{"formula": "PbGe2C", "sg": "P3m1", "xc": "r2SCAN+rVV10", "average volume per atom [Å3/atom]": 20}
{"formula": "PdAuSn₈", "sg": "C222, No. 21", "case": "+3% strain applied along the [010] axis", "xc": "PBE", "theoretical energy gap [eV]": 0.0}
{"formula": "α-cristobalite silicon dioxide", "xc": "PBE", "average volume per atom [Å3/atom]": 15, "experimental value": "volume 14.27 Å³/atom (296 K, diffraction)"}
{"formula": "KNaTa2Se6", "sg": "P4/mmm", "xc": "r²SCAN", "average volume per atom [Å3/atom]": 26}